First-principles data

K2EuGeSe5 (space group P21/c) by r2SCAN+rVV10 -> net moment 0.8 μB per atom
EuF2 (space group Fm-3m) by optB88-vdW -> net moment 2.3 μB per atom
C15 LaPt2 (space group Fd-3m, cubic) by vdW-DF2 -> net moment 0.0 μB per atom
K2EuSiSe5 (space group P21/c) by HSE -> net moment 0.8 μB per atom
C15b ZrNi5 by r²SCAN -> net moment 0.3 μB per atom
orthorhombic iridium monosilicide by revPBE+D3 -> net moment 0.0 μB per atom
BaV6O11 (space group P6_3/mmc, hexagonal) by r2SCAN+D4 -> net moment 0.6 μB per atom
CaCu5-type LaNi5 (space group P6/mmm) by BEEF-vdW -> net moment 0.2 μB per atom
schreibersite (triiron phosphide) by r2SCAN0 -> net moment 2.3 μB per atom [measured: net moment = 1.38 μB/atom (extrapolated to 0 K, from the saturation magnetisation, on bulk and powder samples)]
Cr3Si (trichromium silicide) (space group Pm-3n, cubic) by revPBE+D3 -> net moment 0.0 μB per atom
KYbSiS4 (space group P2_1, monoclinic) by BLYP (remark: in its own antiferromagnetic order) -> net moment 0.0 μB per atom
rock salt columbium carbide (space group Fm-3m, cubic) by RPBE -> net moment 0.0 μB per atom
Fe2As (diiron arsenide) (space group P4/nmm, tetragonal) by rev-vdW-DF2 (remark: in its own antiferromagnetic order) -> net moment 0.0 μB per atom
Fe3Al2Si4 (space group Cmcm, orthorhombic) by OFR2 -> net moment 0.0 μB per atom
211 MAX phase chromium aluminium carbide by r²SCAN (remark: in its own antiferromagnetic order) -> net moment 0.0 μB per atom
CuMnO2 (space group C2/m, monoclinic) by revTPSS (remark: in its own antiferromagnetic order) -> net moment 0.0 μB per atom